DFT results

formula & space group & system & functional & remark & result & expt. \\
\hline
monoclinic Hf1 O10 V1 W2 & Cm, No. 8 & - & PBEsol+DMFT & - & largest long-lived d-shell local moment in the paramagnetic state 0.956 μ_B; largest unscreened (instantaneous) d-shell local moment 1.632 μ_B; m*/m$_{band}$ 2.434 & - \\
rhombohedral Cd1 In1 Sb1 Se1 & R3m, No. 160 & - & r2SCAN & - & a-axis length 4.515 Å; lattice parameter c 21.86 Å & - \\
Ti8Ta & I4/mmm & (110) surface, 12.2 Å film & optPBE-vdW & doubtful: it includes the strain energy of another functional's geometry & surface energy 1.70 J m⁻² & - \\
orthorhombic Cu1 Nb2 Si2 & Immm, No. 71 & (100) facet, film thickness 7.3 Å & r2SCAN & - & surface energy 2.50 J m⁻² & - \\
monoclinic F1 Lu1 O3 Se1 & P2$_1$/m, No. 11 & (010) facet, film thickness 10.3 Å & r2SCAN+D4 & - & ionization energy 6.96 eV & - \\
triclinic Nb1 O5 V1 & P$\bar{1}$, No. 2 & - & PBEsol & - & ΔH$_f$ -2.51 eV per atom & - \\
Ga6 Rh1 Sr2 & - & slab cut parallel to the (10$\bar{1}$0) plane, approximately 10 Å thick, indexed in the unit cell of the ordered structure & EV93 & - & density of electronic states g(E) within roughly 0.2 eV on either side of the Fermi level 0.467 states/eV per atom & - \\
monoclinic Ag2 F5 & C2/c, No. 15 & - & PBEsol & - & a-axis length 13.71 Å; unit-cell parameter b 5.130 Å; lattice parameter c 5.964 Å; density 5.015 g/cm^3; mean nearest-neighbour (NN) spacing 2.074 Å; conventional-cell β 101.0 deg & - \\
orthorhombic Co1 Ir1 Ti1 & Imma, No. 74 & - & PBEsol & - & ΔH$_f$ -0.44 eV per atom & - \\
Ba2 Sr7 & - & slab cut parallel to the (10$\bar{1}$1) plane, ~10 Å thick ({811} of the parent cubic lattice), outermost Sr replaced by Y & HISS & - & workfunction 2.61 eV & - \\
wurtzite-stannite copper zinc silicon sulfide & - & substitutional Cr impurity at the Zn site, substituted fraction x = 1/4 & PBEsol & - & total magnetization of the cell 4 μ_B; highest spin moment of any atom 3.257 μ_B & - \\
tetragonal Cs2 H4 Pd1 & P4$_2$/mnm, No. 136 & (100) facet, film thickness 12.2 Å & HSE06 & - & theoretical direct gap E$_g$,dir 3.994 eV & - \\
orthorhombic Cu1 Sc1 Se1 Sr1 Te2 & Cmcm, No. 63 & (110) facet, film thickness 4.0 Å & PBEsol & - & ionization energy 4.73 eV & - \\
GaAlNAs & Pmn21 & - & PET-MAD-S 1.6 (machine-learned potential) & - & elastic-constant Debye temperature T$_D$ 481.3 K & - \\
tetragonal Cu2 Si4 Ti1 Zr1 & P4mm, No. 99 & neutral native Si interstitial, calculated in a cell of 32 atoms & MS0 & - & density of electronic states g(E) within roughly 0.4 eV on either side of the Fermi level 0.220 states/eV per atom & - \\
Ti3SnO8 & P2 & N substituting for O (site 2 of 4), 1 in 32 & r2SCAN & - & theoretical largest gap near E$_F$ 1.458 eV; theoretical HOMO-LUMO gap 1.458 eV & - \\
rhombohedral Al1 Cu3 Ni1 & R3m, No. 160 & (11$\bar{2}$0) facet, film thickness 5.2 Å & PBEsol & - & surface energy 1.76 J m⁻² & - \\
trigonal ordered Mg$_{0.25}$Zn$_{0.75}$Te & P3m1, No. 156 & (11$\bar{2}$0) facet, film thickness 4.3 Å & HSE06 & - & theoretical direct gap E$_g$,dir 3.604 eV & bulk Mg0.25Zn0.75Te (alloy, F-43m): band gap = 2.4 eV (UV-vis-NIR transmittance) \\
NiTa2Se6 & C2/m & - & r2SCAN+D3(BJ) & - & a-axis length 12.60 Å; unit-cell parameter b 3.387 Å; lattice parameter c 10.39 Å; density 7.598 g/cm^3; mean nearest-neighbour (NN) spacing 2.446 Å; conventional-cell β 118.1 deg & - \\
orthorhombic Ga2 Zr1 & Cmmm, No. 65 & - & r2SCAN & - & a-axis length 3.984 Å; unit-cell parameter b 12.91 Å; lattice parameter c 4.129 Å & a = 3.994, b = 12.894, c = 4.123 Å (diffraction, on the paper's own axes) \\
rhombohedral Rh4 Sc2 Sn1 Zn1 & R$\bar{3}$m, No. 166 & (10$\bar{1}$0) facet, film thickness 6.4 Å & vdW-DF & doubtful: it includes the strain energy of another functional's geometry & surface energy 1.73 J m⁻² & - \\
CoFe & P-6m2 & neutral Co vacancy, 36-atom cell & r2SCAN & - & average displacement of first-nearest-neighbor atoms away from the defect site -0.058 Å; maximum host-atom displacement 0.079 Å & - \\
hexagonal Bi1 C2 Sc4 Zn1 & P$\bar{6}$m2, No. 187 & substitutional Hf impurity at the Sc site (site 2 of 2), substituted fraction x = 1/16 & r2SCAN & - & energy of substitution -0.28 eV & - \\
AcBr2I & Cmcm & neutral Br-on-I antisite, 24-atom cell & HSE06+D3(BJ) & - & theoretical largest gap near E$_F$ 3.870 eV; theoretical HOMO-LUMO gap 3.870 eV & - \\